Calculated properties

Task: estimate the optB86b-vdW result for potassium tetrathioantimonate (Cmc2_1).
Answer: volume 28.4 Å³/atom
Experimentally, K3SbS4 (Cmc21) has a volume of 29.12 Å³/atom (diffraction).

Q: What does r2SCAN give for LiLuF4 (I41/a)?
A: The volume is 11.4 Å³/atom.

Task: estimate the LDA result for KEuSiS4 (P2_1).
Answer: volume 22.8 Å³/atom
In the lab, KEuSiS4 (P21) shows a volume of 24.64 Å³/atom (170 K, diffraction).

Task: estimate the revPBE+D3 result for tetragonal SrC2 (I4/mmm).
Answer: volume 18.9 Å³/atom
When it is measured, the volume is 19.09 Å³/atom (diffraction).

Q: What does r²SCAN0 give for B2 ScCu (Pm-3m)?
A: The volume is 17.2 Å³/atom.
In the lab, it shows a volume of 17.26 Å³/atom (diffraction).

Task: estimate the r²SCAN0 result for galenobismutite (PbBi2S4) (remark: it relaxed far from the starting structure).
Answer: volume 25.9 Å³/atom
Experimentally, it has a volume of 24.86 Å³/atom (diffraction).

Task: estimate the vdW-DF2 result for cotunnite (PbCl2) (Pnma).
Answer: volume 29.0 Å³/atom
As measured, it has a volume of 25.91 Å³/atom (diffraction).

Q: What does rev-vdW-DF2 give for NaCl-type holmium(III) nitride?
A: The volume is 14.2 Å³/atom.
Measurements on HoN (Fm-3m) find a volume of 14.47 Å³/atom (diffraction).

Q: What does revPBE give for RuGa2 (Fddd)?
A: The volume is 14.7 Å³/atom.

Q: What does HSEsol give for alpha-Li2IrO3 (C2/m)?
A: The volume is 8.8 Å³/atom.

Q: What does PBEsol give for palladosilicide (dipalladium silicide)?
A: The volume is 13.9 Å³/atom.
In experiments on Pd2Si (P-62m), the volume is 13.94 Å³/atom (diffraction).

Task: estimate the r²SCAN+D3 result for chalcopyrite AgGaSe2 (I-42d).
Answer: volume 24.4 Å³/atom
In experiments on it, the volume is 24.26 Å³/atom (diffraction).

Task: estimate the PBE+D3 result for iron pyrite (ferrous disulfide).
Answer: volume 12.7 Å³/atom
Measurements on FeS2 (Pa-3) find a volume of 13.25 Å³/atom (diffraction).

Q: What does BEEF-vdW give for 2H-tungsten(IV) selenide?
A: The volume is 22.5 Å³/atom.
Measurements on WSe2 (P63/mmc) find a volume of 20.26 Å³/atom (diffraction).

Task: estimate the optB88-vdW result for disilicon dinitride oxide (Cmc2_1).
Answer: volume 12.0 Å³/atom
In experiments on it, the volume is 11.76 Å³/atom (diffraction).

Q: What does vdW-DF2 give for orthorhombic zinc monoantimonide (Pbca)?
A: The volume is 29.8 Å³/atom.
As measured, it has a volume of 24.41 Å³/atom (diffraction).

Q: What does vdW-DF3-opt2 give for β-FeB (Pnma)?
A: The volume is 7.8 Å³/atom.
As measured, it has a volume of 8.23 Å³/atom (300 K, diffraction).

Q: What does r²SCAN+rVV10 give for LBO (LBO)?
A: The volume is 8.8 Å³/atom.
As measured, LiB3O5 (Pna21) has a volume of 9.06 Å³/atom (298 K, diffraction).

Q: What does HSE06 give for TmAu2 (I4/mmm)?
A: The volume is 20.1 Å³/atom.
Experimentally, TmAu2 (I4/mmm) has a volume of 19.69 Å³/atom (diffraction).

Task: estimate the r2SCAN result for beta-K2SO4-type thallous selenate.
Answer: volume 18.9 Å³/atom
In experiments on it, the volume is 18.84 Å³/atom (291 K, diffraction).

Task: estimate the HSE06 result for tetragonal caesium superoxide (I4/mmm).
Answer: volume 25.0 Å³/atom
As measured, it has a volume of 24.55 Å³/atom (diffraction).

Q: What does PBE give for CuHg(SeO3)2 (P2_1/c) (remark: it relaxed far from the starting structure)?
A: The volume is 17.9 Å³/atom.
When CuHg(SeO3)2 (P21/c) is measured, the volume is 14.51 Å³/atom (293 K, diffraction).

Q: What does vdW-DF2 give for K2S (Fm-3m)?
A: The volume is 35.1 Å³/atom.
As measured, K2S (Fm-3m) has a volume of 33.65 Å³/atom (diffraction).

Q: What does r²SCAN0 give for layered perovskite lanthanum dititanate (P2_1)?
A: The volume is 12.5 Å³/atom.
Experimentally, La2Ti2O7 (P21) has a volume of 12.65 Å³/atom (diffraction).